DFT results

orthorhombic SrGeOSe2 (P212121) by DFT (r2SCAN) => pressure derivative of the highest mode frequency 8.5 cm-1/GPa, γi of the highest-frequency mode 0.26, minimum mode Grüneisen parameter for frequencies at or above 50 cm-1 -0.7, elastic bulk modulus 24 GPa
tetragonal Ag2CdGeS4 (I-42m) by DFT (r2SCAN) => pressure derivative of the highest mode frequency 7.8 cm-1/GPa, γi of the highest-frequency mode 1.30, minimum mode Grüneisen parameter for frequencies at or above 50 cm-1 0.0, elastic bulk modulus 62 GPa
orthorhombic platinum tetrafluoride (PtF4) (Fdd2) by DFT (r2SCAN) => pressure derivative of the highest mode frequency 0.0 cm-1/GPa, γi of the highest-frequency mode 0.00, minimum mode Grüneisen parameter for frequencies at or above 50 cm-1 0.0, elastic bulk modulus 36 GPa
pyrochlore lutetium stannate by DFT (r2SCAN) => pressure derivative of the highest mode frequency 5.0 cm-1/GPa, γi of the highest-frequency mode 1.25, minimum mode Grüneisen parameter for frequencies at or above 50 cm-1 0.82, elastic bulk modulus 193 GPa
rock-salt MgSe (Fm-3m) by DFT (r2SCAN) => pressure derivative of the highest mode frequency 8.9 cm-1/GPa, γi of the highest-frequency mode 3.23, minimum mode Grüneisen parameter for frequencies at or above 50 cm-1 3.23, elastic bulk modulus 66 GPa; vs experimental value: bulk modulus 62.8 GPa (powder, energy-dispersive X-ray diffraction under pressure)
chalcopyrite GaSb0.5As0.5 by r2SCAN+rVV10 => pressure derivative of the highest mode frequency 5.8 cm-1/GPa, γi of the highest-frequency mode 1.46, minimum mode Grüneisen parameter for frequencies at or above 50 cm-1 -1.3, elastic bulk modulus 64 GPa
orthorhombic TaNiTe5 (Cmcm) by r2SCAN+rVV10 => pressure derivative of the highest mode frequency 8.6 cm-1/GPa, γi of the highest-frequency mode 1.14, minimum mode Grüneisen parameter for frequencies at or above 50 cm-1 0.1, elastic bulk modulus 31 GPa
Ca2Al2O5 (Ima2) by DFT (r2SCAN) => pressure derivative of the highest mode frequency 6.0 cm-1/GPa, γi of the highest-frequency mode 1.13, minimum mode Grüneisen parameter for frequencies at or above 50 cm-1 0.46, elastic bulk modulus 155 GPa
monoclinic AgCu2SnF8 (C2/m) by DFT (r2SCAN) => pressure derivative of the highest mode frequency 1.8 cm-1/GPa, γi of the highest-frequency mode 0.15, minimum mode Grüneisen parameter for frequencies at or above 50 cm-1 -0.9, elastic bulk modulus 42 GPa
Nb2RuB2 (P4/mnc) by DFT (r2SCAN) => pressure derivative of the highest mode frequency 3.8 cm-1/GPa, γi of the highest-frequency mode 1.73, minimum mode Grüneisen parameter for frequencies at or above 50 cm-1 0.7, elastic bulk modulus 282 GPa
cubic TaNiGa (F-43m) by DFT (r2SCAN) => pressure derivative of the highest mode frequency 2.5 cm-1/GPa, γi of the highest-frequency mode 1.65, minimum mode Grüneisen parameter for frequencies at or above 50 cm-1 1.65, elastic bulk modulus 183 GPa
R-niobium(V) oxide by DFT (r2SCAN) => pressure derivative of the highest mode frequency 5.8 cm-1/GPa, γi of the highest-frequency mode 1.10, minimum mode Grüneisen parameter for frequencies at or above 50 cm-1 -5.1, elastic bulk modulus 155 GPa
hexagonal ZrCo3B2 (P6/mmm) by DFT (r2SCAN) => pressure derivative of the highest mode frequency 4.7 cm-1/GPa, γi of the highest-frequency mode 1.88, minimum mode Grüneisen parameter for frequencies at or above 50 cm-1 1.1, elastic bulk modulus 262 GPa
AuCu3-type ScIn3 (Pm-3m) by DFT (r2SCAN) => pressure derivative of the highest mode frequency 6.1 cm-1/GPa, γi of the highest-frequency mode 2.04, minimum mode Grüneisen parameter for frequencies at or above 50 cm-1 1.9, elastic bulk modulus 64 GPa
Zr5Pb3Se (P63/mcm) by DFT (r2SCAN) => pressure derivative of the highest mode frequency 3.8 cm-1/GPa, γi of the highest-frequency mode 1.54, minimum mode Grüneisen parameter for frequencies at or above 50 cm-1 1.3, elastic bulk modulus 109 GPa
B2 CaPd by DFT (r2SCAN) => pressure derivative of the highest mode frequency 5.0 cm-1/GPa, γi of the highest-frequency mode 2.00, minimum mode Grüneisen parameter for frequencies at or above 50 cm-1 2.0, elastic bulk modulus 61 GPa